Computed values

| Crystal | Space group | System | Theory | Remark | Result | experiment |
|---|---|---|---|---|---|---|
| C$_{2}$N$_{2}$Se$_{2}$Sn | P$\bar{1}$ | at 1 GPa | GW (G₀W₀@r2SCAN) | - | computed minimum direct energy gap 3.433 eV | - |
| C$_{28}$H$_{20}$N$_{2}$O$_{2}$S$_{2}$ | P2$_{1}$/c | at 1.5 GPa | DD-r2SCANH | - | computed minimum direct energy gap 2.626 eV | - |
| C$_{2}$N$_{2}$S$_{2}$Se | Pnma | at 0.5 GPa | DFT (LDA) | - | computed minimum direct energy gap 2.098 eV | - |
| C$_{14}$H$_{12}$N$_{2}$O$_{4}$ | P$\bar{1}$ | at 1.5 GPa | HSE06+D3(BJ) | doubtful: the cell's symmetry or starting geometry may have kept it from a lower structure | computed minimum direct energy gap 3.826 eV; hole eff. mass (directional harmonic avg.) 2.433 m_e | - |
| SnH3BrClF | Pnma, no. 62 | - | DD-RSH-CAM | - | computed minimum direct energy gap 6.334 eV | - |
| Na$_{2}$Sb$_{2}$Th | P$\bar{3}$m1 | - | HSEsol | - | computed minimum direct energy gap 1.521 eV; Hill shear modulus 22.04 GPa; E$_{VRH}$ 58.52 GPa; C$_{11}$ 87.28 GPa; C$_{12}$ 38.34 GPa; C$_{13}$ 44.76 GPa | - |
| As$_{4}$GeS$_{8}$ | F$\bar{4}$3m | at 4.5 GPa | hybrid DFT (HSE06) | - | computed minimum direct energy gap 2.140 eV; median optical transition energy 4.684 eV | - |
| rhombohedral Bi2Te3 | R-3m | +1.6% uniaxial strain along [0001] | DFT (LDA) | - | computed minimum direct energy gap 0.423 eV | unstrained Bi2Te3 (R-3m): smallest direct gap 0.18 eV |
| brookite (O$_{2}$Ti) | - | +3.6% shear deformation between [001] and [100] | RS-DDH | - | computed minimum direct energy gap 3.691 eV | unstrained O2Ti (brookite, Pbca): band gap 3.2 eV |
| AgLaSSrTe$_{2}$ | Cmcm | - | hybrid DFT (HSE06) | - | computed minimum direct energy gap 1.986 eV | - |
| HfSe$_{10}$Sn$_{4}$ | P$\bar{3}$m1 | -1.5% uniaxial deformation along [1$\bar{1}$00] | HSE06+D3 | - | computed minimum direct energy gap 1.681 eV; elastic strain energy 1.569 meV atom⁻¹; σ$_{uniaxial}$ (tensile > 0) -1.617 GPa | - |
| CdCl$_{6}$Ti | R$\bar{3}$ | - | DFT-PBEsol | - | computed minimum direct energy gap 1.848 eV | - |
| F$_{6}$NiSr | R$\bar{3}$ | - | hybrid DFT (HSE06) | - | computed minimum direct energy gap 4.437 eV; Hill shear modulus 12.41 GPa; E$_{VRH}$ 29.75 GPa; C$_{11}$ 31.67 GPa; C$_{12}$ -0.01 GPa; C$_{13}$ 11.39 GPa | - |
| C$_{26}$H$_{18}$Se$_{2}$ | P$\bar{1}$ | at 2 GPa | DD-PBE0 | - | computed minimum direct energy gap 3.370 eV | - |
| ordered Cd$_{0.25}$Mg$_{0.75}$O | Pmm2 | - | DFT (r2SCAN) | - | computed minimum direct energy gap 2.328 eV | - |
| BiGe$_{2}$ScTe$_{5}$ | P3m1 | biaxially strained by -2% in the (0001) plane | rev-vdW-DF2 | - | computed minimum direct energy gap 0.701 eV | - |
| Hf2Ti2SnS10 | C2/m | at 2 GPa | r2SCAN+D3(BJ) | - | computed minimum direct energy gap 0.696 eV | - |
| B-Ta2O5 | C2/c | -2% biaxial strain in the (100) plane | GW (G₀W₀@HSE06) | - | computed minimum direct energy gap 5.203 eV | unstrained Ta2O5 (Amm2): band gap 4.0 eV (powder, diffuse reflectance) |
| Ag$_{2}$Bi$_{2}$O$_{4}$Se$_{2}$Zr | I4/mmm | biaxially strained by -1.5% in the (001) plane | hybrid DFT (HSE06) | - | computed minimum direct energy gap 1.853 eV; median optical transition energy 4.959 eV | - |
| AuCl$_{6}$Cs$_{2}$Cu | I4/mmm | - | DFT-PBEsol | doubtful | computed minimum direct energy gap 0.385 eV | - |
| LaYAl2O6 | R32 | - | r2SCAN0 | - | computed minimum direct energy gap 7.491 eV | - |
| Cd$_{2}$PbSeTe$_{2}$ | P3m1 | at 2 GPa | AM05 | - | computed minimum direct energy gap 0.539 eV | - |
| Ge$_{3}$O$_{8}$Pb | C2/m | -1.6% uniaxial deformation along [010] | HSE06@PBE | - | computed minimum direct energy gap 2.256 eV | - |
| CdSeSnTe | - | 2D slab, in-plane ε$_{xx}$ = ε$_{yy}$ = -1% | WC | - | computed minimum direct energy gap 0.224 eV | - |
| Bi$_{2}$Se$_{3}$ | P31c | biaxially strained by +1% in the (10$\bar{1}$0) plane | PBEsol+D3(BJ) | - | computed minimum direct energy gap 0.756 eV | unstrained Bi2Se3 (tetradymite, R-3m): band gap 0.27 eV (298 K) |
| Mg$_{2}$SiTe$_{4}$ | I$\bar{4}$2m | - | revTPSS | - | computed minimum direct energy gap 2.175 eV | - |
| Ag3NbO4 | I-42m | - | B1WC | - | computed minimum direct energy gap 1.776 eV | - |
| AlF$_{6}$K$_{3}$ | I4/m | - | DFT (LDA) | - | computed minimum direct energy gap 6.271 eV | - |
| Ba$_{3}$OS$_{4}$Si | R3m | at 2 GPa | r2SCAN+SOC | - | computed minimum direct energy gap 3.257 eV | - |
| Br$_{3}$CsPb | Cmcm | -1% uniaxial deformation along [100] | DFT (r2SCAN) | - | computed minimum direct energy gap 3.294 eV | - |
| Cu$_{2}$Se$_{2}$SiTe | Imm2 | - | DFT-PBEsol | doubtful: the gap is so narrow that the bands may be crossed or inverted | computed minimum direct energy gap 0.222 eV | - |
| ordered Mg$_{0.25}$Hg$_{0.75}$S | C2/m | - | GW (G₀W₀@r2SCAN) | - | computed minimum direct energy gap 1.844 eV | - |